C6H8Cl2CuN2 (space group C2/m); r2SCAN+rVV10; average volume per atom: 10.2 Å3/atom; vs experiment: volume = 10.72 Å³/atom (93 K, diffraction)
HfMnAs (space group P21/m); r2SCAN; average volume per atom: 16.0 Å3/atom